First-principles data

We ran r²SCAN on CaCu2P4 (space group Fddd) and found that its formation energy is -0.49 eV/atom. We ran r²SCAN on LaZn4 (space group Cmcm) and found that its formation energy is -0.37 eV/atom. Experimentally, it has a formation enthalpy of -162 kJ/mol (give or take 0.031, at 298 K, by solution calorimetry in tin). When BaPuO2(TeO3)2 (space group C2/m) is calculated with r2SCAN+rVV10, the formation energy is -2.11 eV/atom. We ran r²SCAN on CrCo3Ni4 (space group I4/mmm) and found that its formation energy is 0.06 eV/atom. When Rb3(O2)2F (space group Immm) is calculated with r²SCAN, the formation energy is -1.39 eV/atom. When Pd3PtTe (space group C2/m) is calculated with r²SCAN, the formation energy is -0.14 eV/atom. When KNa4FeO4 (space group Pbca) is calculated with r2SCAN+U, the formation energy is -1.62 eV/atom. When Tl3La2YS6 (space group C2/m) is calculated with r2SCAN+rVV10, the formation energy is -1.73 eV/atom. We ran r²SCAN on V4W5 (space group C2/m) and found that its formation energy is -0.09 eV/atom. When CaMg2Ag2 (space group I4/mmm) is calculated with r²SCAN, the formation energy is -0.20 eV/atom. We ran r²SCAN on Y5Ru2Au (space group I4/mcm) and found that its formation energy is -0.48 eV/atom. We ran r2SCAN+rVV10 on SrPtSb2 (space group P21/m) and found that its formation energy is -0.84 eV/atom. We ran r2SCAN+rVV10 on C8H15NO6 (space group P21) and found that its formation energy is -0.48 eV/atom. When La4Zn3Bi8 (space group I-42m) is calculated with r2SCAN+rVV10, the formation energy is -0.71 eV/atom. We ran r²SCAN on LaY3(BO3)4 (space group R32) and found that its formation energy is -3.32 eV/atom. When Sc8Co2In (space group Imm2) is calculated with r²SCAN, the formation energy is -0.19 eV/atom. When C28H24N2O2S (space group C2) is calculated with r2SCAN+rVV10, the formation energy is -0.06 eV/atom. When Hf2CrCo3 (space group R-3m) is calculated with r²SCAN, the formation energy is -0.17 eV/atom. We ran r²SCAN on HoCoSn (space group Pnma) and found that its formation energy is -0.51 eV/atom. We ran r2SCAN+rVV10 on CsNaPb2Cl6 (space group R3) and found that its formation energy is -1.73 eV/atom. When NaVOF4 (space group P21/c) is calculated with r²SCAN, the formation energy is -3.00 eV/atom. We ran r²SCAN on Sc5Pb3 (space group P63/mcm) and found that its formation energy is -0.60 eV/atom. Measurements on Sc5Pb3 (P63/mcm) find a formation enthalpy of -490 kJ/mol (give or take 0.03, by direct synthesis calorimetry). We ran r2SCAN+rVV10 on KGePo3 (space group P-1) and found that its formation energy is -0.33 eV/atom. We ran r²SCAN on AgAlS2 (space group R3m) and found that its formation energy is -0.82 eV/atom.